First-principles data

According to HSE06 hybrid DFT, LiCdPTe4 (I-4) (-0.8% uniaxial strain along [110]) has a lowest optical phonon at the zone centre (negative if imaginary) of 27.74 cm⁻¹.
At the HSE06 hybrid DFT level, GaBNSb (Cm) shows a volume of 14.9 Å³/atom.
At the M06-SX level, Zn2SnSe4 (I-42m) shows a volume of 25.5 Å³/atom.
According to MACE-MPA-0 (machine-learned potential), ZrCuIn2 (P4/mmm) has a bulk modulus of 91 GPa.
According to SevenNet-0 (machine-learned potential), Cd6Te4SSe (Cm) has a volume of 33.4 Å³/atom.
According to r2SCAN meta-GGA, H2Ba2SOI2 (Cm) has a mean electron effective mass of 0.80 m_e.
According to r²SCAN+D3(BJ), TlIn3H4O4 (P1) has a hole mass (harmonic mean over directions) of 3.104 m_e.
According to r2SCAN meta-GGA, Ti2S (P6_3/mmc) has a volume of 16.1 Å³/atom. When Ti2S (Pnnm) is measured, the volume is 14.72 Å³/atom (diffraction).
At the GGA-PBEsol level, Li2YBiTe4 (P2/m) shows a static dielectric constant of 39.2.
At the HSE06 hybrid DFT level, SrIr3Ga2 (P6/mmm) shows a formation energy of -0.55 eV/atom.
At the HISS level, Cd2Zn3SSe4 (R3m) (-4.5% biaxial strain in the (11-20) plane) shows a volume of 23.1 Å³/atom.
According to r2SCAN meta-GGA, SrPb3S4 (R-3m) (-0.5% uniaxial strain along [1-100]) (remark: doubtful) has a mean electronic relative permittivity of 9.133 and a long-wavelength refractive index (mean over directions) of 3.022.
At the r²SCAN+rVV10 level, SnO (Pmn21) (+2.25% shear strain between [100] and [010]) (remark: without LO-TO splitting) shows a highest zone-center phonon frequency of 527 cm-1.
According to LAK, Ni8Al3B (P422) (remark: doubtful: it includes the strain energy of another functional's geometry) has a formation energy of -0.11 eV/atom.
At the GGA-PBEsol level, MgGeP2O8 (C2/m) shows a mean electron effective mass of 0.57 m_e.
At the HSE06 hybrid DFT level, Mg2ScPd3 (P4/mmm) (+1.5% uniaxial strain along [110]) shows a density of states within about 0.2 eV of the Fermi level of 0.267 states/eV per atom, an energy relative to the unstrained cell of 1.980 meV/atom and a uniaxial stress, positive in tension of 2.479 GPa.